According to GGA-PBE, yttrium fluoride [Pnma] has a volume of 12.8 Å³ per atom. Experimentally, it has a volume of 11.96 Å³/atom (diffraction).
At the PBE+D3(BJ) level, BiIn2SbTe6 [Cm] shows a volume of 31.4 Å³ per atom.
At the PET-OMat-S (machine-learned potential) level, Co2P [Pnma] shows a volume of 10.7 Å³ per atom. Experiment gives Co2P (Pnma) a volume of 10.92 Å³/atom (diffraction).
At the SevenNet-0+D3(BJ) (machine-learned potential) level, GaAl₄P₃Sb₂ [R3m] shows a volume of 23.2 Å³ per atom.
According to MACE-MPA-0 (machine-learned potential), CoMnP [Pnma] has a volume of 11.3 Å³ per atom. As measured, CoMnP (Pnma) has a volume of 11.64 Å³/atom (diffraction).
At the GGA-PBE level, HfTiGe₂Si₂ [C2] shows a volume of 16.2 Å³ per atom.
At the PET-OMat-S (machine-learned potential) level, B2 NiMn [Pm3̄m] shows a volume of 12.4 Å³ per atom. When it is measured, the volume is 13.23 Å³/atom (diffraction).
According to MACE-MPA-0 (machine-learned potential), HfGe3Si4O16 [P1] has a volume of 17.3 Å³ per atom.
According to MACE-MPA-0 (machine-learned potential), ZnHfO₃ [R3c] (remark: doubtful) has a volume of 12.1 Å³ per atom.
At the GGA-PBE level, Au4Al5Ga3 [P-43m] shows a volume of 18.8 Å³ per atom.
According to GFN1-xTB (tight binding), Si4GeSn3 [Pmm2] has a volume of 25.7 Å³ per atom.
At the GGA-PBE level, NiZnSn₈ [C222] shows a volume of 24.9 Å³ per atom.
According to PET-OMat-S (machine-learned potential), magnesium arsenide [Pn3̄m] has a volume of 24.1 Å³ per atom. When it is measured, the volume is 22.70 Å³/atom (diffraction).
At the PBE+D3(BJ) level, HfTiSe₄ [C2/m] shows a volume of 22.4 Å³ per atom.
At the r²SCAN level, Hg₂ZnTe₃ [Imm2] shows a volume of 33.0 Å³ per atom.
At the SevenNet-l3i5 (machine-learned potential) level, titanium monosilicide [Cmmm] shows a volume of 14.7 Å³ per atom.